Calculated properties

Measurements on PrOCl (P4/nmm) find a volume of 18.63 Å³/atom (diffraction). With LDA, we obtain for praseodymium oxychloride (P4/nmm) a volume of 17.1 Å³/atom.
With MACE-MPA-0+D3(BJ) (machine-learned potential), we obtain for LiNbO3-type zinc metagermanate a volume of 9.7 Å³/atom.
Calculations on Zn2SO (P4/mmm) with PBEsol yield a volume of 12.9 Å³/atom.
With PET-MAD-S 1.6 (machine-learned potential), we obtain for GeC$_3$Si$_{12}$ (R3) a volume of 14.7 Å³/atom.
Calculations on Sn$_2$Ge$_5$Si (Pm) with PBEsol yield a volume of 25.2 Å³/atom.
With PBE, we obtain for Ti$_3$Co$_3$SiGe$_2$ (P$\bar{6}$) a volume of 13.5 Å³/atom.
With PET-OMat-S (machine-learned potential), we obtain for NbMo (Cmmm) a volume of 16.9 Å³/atom.
Calculations on LaYNb2O8 (C2) with MACE-MPA-0 (machine-learned potential) yield a volume of 13.6 Å³/atom.
With PET-OMat-S (machine-learned potential), we obtain for PtNiGe2 (P21/c) a volume of 15.3 Å³/atom.
Measurements on GeO2 (P3221) find a volume of 13.53 Å³/atom (diffraction). With PBE, we obtain for α-quartz germania (P3$_2$21) a volume of 14.4 Å³/atom.
Calculations on cubic BaPtAs with PET-OMAD-S (machine-learned potential) yield a volume of 25.2 Å³/atom.
With PET-OMAD-S (machine-learned potential), we obtain for ZrTiNbN3 (C2) a volume of 10.6 Å³/atom.
In experiments on CuCl (F-43m), the volume is 19.90 Å³/atom (diffraction). Calculations on zinc-blende cuprous chloride with PBEsol yield a volume of 18.7 Å³/atom.
With PBEsol, we obtain for GaAlO$_3$ (Cm) a volume of 10.0 Å³/atom.
Calculations on W$_2$CoNi (Pmmm) with PBE yield a volume of 13.3 Å³/atom.
In experiments on PdGe (Pnma), the volume is 15.75 Å³/atom (diffraction). Calculations on MnP-type palladium monogermanide (Pnma) with PBEsol yield a volume of 15.8 Å³/atom.
Calculations on Cr$_2$PAs (Pmn2$_1$) with PET-OMat-S (machine-learned potential) yield a volume of 13.3 Å³/atom.
With PET-OMat-S (machine-learned potential), we obtain for cadmium tin phosphide (P3m1) a volume of 26.6 Å³/atom.
Calculations on CsNC (Amm2) with r²SCAN+D4 yield a volume of 25.2 Å³/atom.
Calculations on Pt$_{10}$AuAlP$_2$ (Pmmm) with PET-MAD-S 1.6 (machine-learned potential) yield a volume of 15.3 Å³/atom.
Experimentally, LaAlO3 (R-3c) has a volume of 11.05 Å³/atom (diffraction). With SevenNet-0 (machine-learned potential), we obtain for rhombohedral LaAlO3 (R-3c) a volume of 11.1 Å³/atom.
Calculations on LaScAl2O6 (P-3m1) with PBE yield a volume of 12.1 Å³/atom.
With PET-OMAD-S (machine-learned potential), we obtain for HfTi$_2$N$_3$ (P$\bar{3}$m1) a volume of 10.0 Å³/atom.
In the lab, MgGeO3 (C2/c) shows a volume of 10.88 Å³/atom (293 K, diffraction). Calculations on magnesium metagermanate (R32) with SevenNet-0 (machine-learned potential) yield a volume of 10.0 Å³/atom.